Calculations on Ti₆NiAl [Pm-3, cubic] (-1% isotropic strain within the (001) plane) with DFT-PBEsol yield a volume of 15 Å^3/atom.
Calculations on Ba₃ZnP₂O [P4/mmm, tetragonal] with DFT-PBEsol (remark: without LO-TO splitting) yield a highest-frequency Γ mode without LO–TO splitting of 430 cm-1.
With r2SCAN+D3(BJ)-ATM, we obtain for C14H4S12 [P-1] (at 6 GPa) a volume of 12 Å^3/atom. In the lab, C14H4S12 (P-1) at ambient pressure shows a volume of 15.67 Å³/atom (292 K, diffraction).
Calculations on Sc₃In₂Al₂N₇ [R3m, rhombohedral] with vdW-DF2 yield a calculated energy band gap of 1.1 eV.